| Compound | Space group | Case | Functional | Remark | Result | measured |
|---|---|---|---|---|---|---|
| tetragonal SiAl₇ | No. 123 | neutral missing Al atom (site 1 of 3), simulation box of 32 atoms | PBEsol | - | N(E) within ~0.4 eV of EF 0.398 states/eV per atom | - |
| diamond cubic Si | Fd-3m | (111) surface, 9.5 Å film, hydrogen-capped | HSE06 | - | conduction band minimum below the vacuum level 3.42 eV | - |
| CuTe (copper monotelluride) | - | P substitutional on Te in a sheet, 12.5% P-doped | LDA | doubtful | electron work function 4.51 eV | - |
| Cd5SSe4 | R3m | Al substituting for Cd (site 1 of 5), 20% Al | PBE | - | unit-cell parameter a 4.355 angstrom; unit-cell edge length c 52.00 angstrom; mean dopant-site bond length (CN = 4) 2.520 angstrom; change in cell volume per atom -1.992 % | - |
| tetragonal intermetallic RuNiGaAl | No. 99 | - | PET-OMat-S (machine-learned potential) | - | average volume per atom 13.0 Å^3/atom | - |
| hexagonal tungsten disilicide | - | (11-20)-oriented surface, film 7.6 angstroms in thickness | PBEsol | - | electron work function 4.66 eV | WSi2 (I4/mmm): work function = 4.62 eV |
| tetragonal scandium gallium nitride Sc₃GaN₄ | No. 123 | - | HSE03 | - | calculated maximum gap around the Fermi energy 1.085 eV; calculated HOMO-LUMO gap 1.085 eV | - |
| monoclinic hafnium tin sulfide HfSnS₄ | No. 7 | (010)-oriented surface, film 6.3 angstroms in thickness | PBEsol | - | surface energy 0.47 J/m² | - |
| wurtzite silicon carbide | - | (10-10)-oriented surface, H-terminated 10.7 Å slab | r2SCAN | - | film thickness t between the outermost non-hydrogen atom centers 8.827 angstrom; shortest distance between non-H atoms 1.869 angstrom | - |
| orthorhombic Li₂SiO₃ (lithium metasilicate) | No. 36 | (110)-oriented surface, film 13.7 angstroms in thickness | PBE | - | ionization potential 6.92 eV | - |
| α-quartz silica | No. 152 | neutral missing O atom, silicon-rich, 27 atoms/cell | PBEsol | - | ΔEf 1.10 eV | - |
| rhombohedral Al₄AsSb₃ | No. 160 | (11-20)-oriented surface, film 8.5 angstroms in thickness | PBE+D3(BJ) | doubtful: it includes the strain energy of another functional's geometry | surface energy 0.73 J/m² | - |
| trigonal titanium tantalum niobium carbide TiTaNbC₃ | No. 156 | (11-20)-oriented surface, film 7.7 angstroms in thickness | PBE | - | electron work function 3.84 eV | - |
| alpha′-CoFe | - | - | PBEsol | - | average volume per atom 11.1 Å^3/atom | volume = 11.66 Å³/atom (diffraction) |
| BN | P-6m2 | sheet, 4 layers | HSE06 | doubtful | conduction band minimum below the vacuum level 0.93 eV | BN (cubic, F-43m): electron affinity = -0.3 eV |
| MnP-type PdSi | Pnma | Ag substituting for Pd, 1 in 16 | PET-OMat-S (machine-learned potential) | - | substitution energy 1.93 eV | - |